First-principles data

BiSb3STe5 (space group Pm), under uniaxial strain of -1.2% in the [001] direction / HISS+SOC (remark: doubtful: the gap is so narrow that the bands may be crossed or inverted) / computed E_gap: 0.1 eV
barium strontium oxide (Ba3SrO3) (space group R3m) / WC / computed E_gap: 0.2 eV
Rh4As4SeS3 (space group Cm) / DFT-HSE06 / computed E_gap: 0.7 eV
ScHf2Rh3 intermetallic (space group P4/mmm) / TM / computed E_gap: 0.0 eV
zirconium vanadium titanium silicide (Zr2VTiSi4) (space group Pm) / DFT (LDA) / computed E_gap: 0.0 eV
strontium hafnate (space group Cmcm) / DFT-r2SCAN / computed E_gap: 3.6 eV [expt.: SrHfO3 (cubic perovskite, Pm-3m): band gap 6.1 eV]
AlGaB2As4 (space group Amm2) / DFT-PBEsol / computed E_gap: 0.6 eV
cinnabar mercury telluride / rSCAN / computed E_gap: 0.9 eV [expt.: HgTe (F-43m): band gap 0.0 eV (300 K)]
Zr3Si3N8 (space group R-3m) / PBE0 / computed E_gap: 2.8 eV
Ge3Sn6C (space group R3m) / DFT-HSE06 / computed E_gap: 0.0 eV
wolframite-type indium vanadate, biaxial ε∥ = -0.75%, (100) plane / DFT-r2SCAN / computed E_gap: 2.0 eV
Pt3HfS3Se5 (space group Pm) / HISS / computed E_gap: 1.1 eV
tungsten molybdenum oxide (WMoO4) (space group Cmmm), under uniaxial strain of -1.5% in the [001] direction / TPSS / computed E_gap: 0.0 eV
ruthenium monosilicide (space group Immm) / PBEsol+DMFT / computed E_gap: 0.0 eV [expt.: RuSi (P213): band gap 0.31 eV (activated resistivity)]
HfPtPd2 (space group I4/mmm) / LAK / computed E_gap: 0.0 eV
lanthanum tin oxide (La6Sn3O2) (space group I4/mmm) / TM / computed E_gap: 0.0 eV
In5Sn intermetallic (space group Cmmm) / DFT-HSE06 / computed E_gap: 0.0 eV
AuNa4HCl2 (space group P2/m) / PBEsol+D3 / computed E_gap: 2.1 eV
GeC2N2S2 (space group P-1), keeping the SnC2N2S2 lattice / optB88-vdW / computed E_gap: 2.1 eV
MgMn2Au3 intermetallic (space group P4/mmm) / HISS (remark: not the ground state) / computed E_gap: 0.0 eV
In3Al4P4As3 (space group R3m) / DFT-HSE06 / computed E_gap: 1.3 eV
Ga2MgS2Te2 (space group C2) / DFT (LDA) / computed E_gap: 1.5 eV
AuCu2Al (space group Pmmm) / DFT-HSE06 / computed E_gap: 0.0 eV
indium tin iodide (InSnI3) (space group C2/m) / BEEF-vdW / computed E_gap: 1.8 eV
In3AsS2 (space group C2/m) / DFT-HSE06 / computed E_gap: 0.0 eV
yttrium scandium indium nitride (YScInN3) (space group P2/m) / HISS / computed E_gap: 2.7 eV
MgIrGa intermetallic (space group I4mm) / DFT-HSE06 / computed E_gap: 0.0 eV
AgCsPo (space group P4/nmm) / LDA (VWN) / computed E_gap: 0.2 eV
BaRh2AsP (space group I4mm) / PBEsol+DMFT / computed E_gap: 0.0 eV
MnIrCoGe (space group F-43m), at 9 GPa / DFT (LDA) / computed E_gap: 0.0 eV
1T-vanadium diselenide / HSE12s / computed E_gap: 0.0 eV
Co3Al2Ge (space group Cmmm) / DFT-r2SCAN / computed E_gap: 0.0 eV